Computed values

| crystal | symmetry | functional | volume per atom [Å³/atom] | experimental value |
|---|---|---|---|---|
| KMgAs | P4/nmm | r2SCAN | 27 | - |
| tetragonal Ba3Au2 | #127 | r2SCAN | 37 | - |
| monoclinic NiBi6Br | #8 | r2SCAN+rVV10 | 31 | - |
| hexagonal ZrCuSi | #194 | r2SCAN | 16 | - |
| orthorhombic Sm3BiO7 | #63 | r2SCAN | 15 | - |
| tetragonal Hf2ReSi2 | #127 | r2SCAN | 16 | - |
| tetragonal Cs2BiF5 | #123 | r2SCAN+rVV10 | 25 | - |
| KTeSe | I-42d | r2SCAN+rVV10 | 35 | - |
| orthorhombic LuAu3 | #59 | r2SCAN+rVV10 | 19 | - |
| tetragonal BiPO4 | #141 | r2SCAN | 13 | BiPO4 (P21/m): volume 13.44 Å³/atom (diffraction) |
| tetragonal BaZnSbF | #129 | r2SCAN+rVV10 | 24 | volume 24.08 Å³/atom (293 K, diffraction) |
| tetragonal Lu2MgOs | #123 | PBEsol | 22 | - |
| rhombohedral PtInAl | #166 | PBEsol | 19 | - |
| orthorhombic Sn2SeBr2 | #31 | r2SCAN+rVV10 | 31 | - |
| ZnSeO3 | Pnma | r2SCAN | 11 | ZnSeO3 (Pbca): volume 13.40 Å³/atom (diffraction) |
| trigonal HfNb3GaC3 | #156 | r2SCAN | 13 | - |
| orthorhombic K3AuSn4 | #59 | r2SCAN+rVV10 | 35 | - |
| tetragonal SrBrCl | #129 | PBEsol | 27 | - |
| cubic SrPd | #221 | PBE | 26 | - |
| orthorhombic BiOAt | #62 | r2SCAN+rVV10 | 27 | - |
| rhombohedral K2Pd5Se6 | #166 | r2SCAN | 23 | - |
| trigonal Ba2TiNbS6 | #164 | r2SCAN+rVV10 | 23 | - |
| β-V2H | #12 | r2SCAN | 9 | - |
| rhombohedral ordered NaCaBr1.5Cl1.5 | #146 | r2SCAN | 29 | - |